First-principles data

At the HSE06+D3(BJ) level, ZrTiSe2S2 (space group P2/m, #10) (2/2 superlattice) shows a calculated band gap of 0.7 eV.
At the M11-L level, LaCd3 (space group Fm-3m) shows a calculated band gap of 0.0 eV.
At the HSE06@PBE level, BaHI (space group P4/nmm) shows a calculated band gap of 3.6 eV.
According to hybrid DFT (HSE06), Ga2TeSSe (space group Cc, #9) has a calculated band gap of 2.5 eV.
At the DFT-LDA level, an ultrathin sheet of InSb2Te4 (bilayer, 180° twist, Te on top of Te) shows a calculated band gap of 0.0 eV.
At the hybrid DFT (HSE06) level, LiYbAg2P2 (space group P-3m1, #164) shows a calculated band gap of 0.0 eV.
At the hybrid DFT (HSE06) level, VCoSiGe (space group P21/m, #11) (2/2 superlattice) shows a calculated band gap of 0.0 eV.
At the hybrid DFT (HSE06) level, 1T-manganese diselenide (space group P-3m1, #164) shows a calculated band gap of 0.0 eV.
At the vdW-DF-cx level, rhombohedral perovskite potassium niobate shows a calculated band gap of 2.4 eV.
At the hybrid DFT (HSE06) level, TaNbN2 (space group Pbcm) (2 + 2 superlattice) shows a calculated band gap of 0.0 eV.
At the N12-SX level, an ultrathin sheet of boron monoselenide (BSe) (parallel-stacked bilayer, Se on top of B) shows a calculated band gap of 3.3 eV.
At the r²SCAN+SOC level, HfRuGe (space group P-6m2, #187) shows a calculated band gap of 0.0 eV.
According to hybrid DFT (HSE06), Sc2SbS (space group R-3m, #166) has a calculated band gap of 0.0 eV.
At the hybrid DFT (HSE06) level, Zn2SnPbPBi2Sb (space group P1, #1) (1/1 superlattice) shows a calculated band gap of 0.0 eV.
According to hybrid DFT (HSE06), LaPd2SbP (space group P4/nmm, #129) has a calculated band gap of 0.0 eV.
At the PBEsol+DMFT level, Hf2CoSb (space group P21/m, #11) shows a calculated band gap of 0.0 eV.
At the DFT-LDA level, V3Mo3Sn2 (space group R32, #155) (1/1 superlattice) shows a calculated band gap of 0.0 eV.
At the rMS-RPBEl level, RuPtCuAl3 (space group Cmmm) (2 + 2 superlattice) shows a calculated band gap of 0.0 eV.
At the hybrid DFT (HSE06) level, MgLaNdCoCd (space group Pmmm, #47) (1/1 superlattice) shows a calculated band gap of 0.0 eV.
At the r²SCAN0 level, Pt2Ge2TeSe (space group P21, #4) (4/4 superlattice) shows a calculated band gap of 1.6 eV.
According to GW (G₀W₀@r²SCAN), GeS2 (space group I-42d) has a calculated band gap of 4.2 eV. In experiments on GeS2 (phase not stated), the band gap is 3.4 eV.
At the DFT (PBEsol) level, Ti (space group P6/mmm) shows a calculated band gap of 0.0 eV. Experiment gives Ti (P63/mmc) a band gap of 0 eV (a metal, no gap).
According to HSE03, BaSrFe2Co2P4 (space group C222, #21) (1/1 superlattice) has a calculated band gap of 0.0 eV.
At the hybrid DFT (HSE06) level, CaLaCu2Si2Ge2 (space group Cm, #8) (2/2 superlattice) shows a calculated band gap of 0.0 eV.
According to DFT (PBEsol), gadolinium trihydride (GdH3) (space group P63/mmc, #194) has a calculated band gap of 0.0 eV. In the lab, GdH3 (P-3c1) shows an optical gap of 2.55 eV (at an unstated temperature, by optical transmission, on a film).
At the DFT (r2SCAN) level, Sc2Ni8ZnAu (space group P-4m2, #115) (2/2 superlattice) shows a calculated band gap of 0.0 eV.
At the DFT-LDA level, Ba2La4FeCo (space group R3m, #160) (1/1 superlattice) shows a calculated band gap of 0.0 eV.
At the mBJ level, indium phosphide (InP) (space group P42/mnm, #136) shows a calculated band gap of 1.7 eV. Measurements on InP (cubic, F-43m) find a band gap of 1.34 eV (293 K).
According to HSE12s+SOC, LaRuIrAsSi (space group P4mm, #99) (1/1 superlattice) has a calculated band gap of 0.0 eV.
According to PBEsol+DMFT, BaNiS3 (space group P63/mmc, #194) has a calculated band gap of 0.2 eV.
At the DFT (PBEsol) level, V2InC (space group P63/mmc, #194) shows a calculated band gap of 0.0 eV.
At the hybrid DFT (HSE06) level, Ni2AlSiGe2 (space group P1, #1) shows a calculated band gap of 0.0 eV.